HSE06 run on LiSc2NbN4 (Fmm2) finished: mean atomic volume = 10.8 Å3/atom
MACE-MPA-0 (machine-learned potential) run on BiSnO2Br (Fmm2) finished: mean atomic volume = 20.7 Å3/atom
HSE06 run on orthorhombic As4GaIn3 (Amm2) finished: mean atomic volume = 28.6 Å3/atom
PBEsol run on HfTiV2Mo8 (Pmm2) finished: mean atomic volume = 16.4 Å3/atom
HSE06 run on orthorhombic AgInSe2 finished: mean atomic volume = 28.3 Å3/atom; vs expt.: AgInSe2 (I-42d): volume 27.27 Å³/atom (diffraction)
HSE06 run on monoclinic BaP3 (C2/m) finished: mean atomic volume = 24.7 Å3/atom
MACE-MPA-0 (machine-learned potential) run on monoclinic Rb2Se4SrZn2 (C2/m) finished: mean atomic volume = 30.7 Å3/atom
r²SCAN run on monoclinic KNO2 (P2_1/c) finished: mean atomic volume = 17.6 Å3/atom; vs expt.: KNO2 (Cm): volume 18.41 Å³/atom (diffraction)
r2SCAN+rVV10 run on monoclinic Ni2Ti3Zr2 (C2/m) finished: mean atomic volume = 16.8 Å3/atom
HSE06 run on monoclinic Al4SSe3Te2 (Cm) finished: mean atomic volume = 28.1 Å3/atom
PBEsol run on Cs2CeI3Br3 (P1) finished: mean atomic volume = 41.1 Å3/atom
SevenNet-l3i5 (machine-learned potential) run on tetragonal CaCo2P2 (P4/nmm) finished: mean atomic volume = 13.8 Å3/atom
r2SCAN+rVV10 run on monoclinic Bi2PbSe4 (C2/m) finished: mean atomic volume = 29.1 Å3/atom
PET-OMAD-S (machine-learned potential) run on rhombohedral NbRuZr3 (R3m) finished: mean atomic volume = 18.9 Å3/atom
HSE06 run on Be2In4SiGeN8 (Amm2) finished: mean atomic volume = 11.9 Å3/atom
r2SCAN+SOC run on tetragonal CuPt (I4_1/amd) finished: mean atomic volume = 13.6 Å3/atom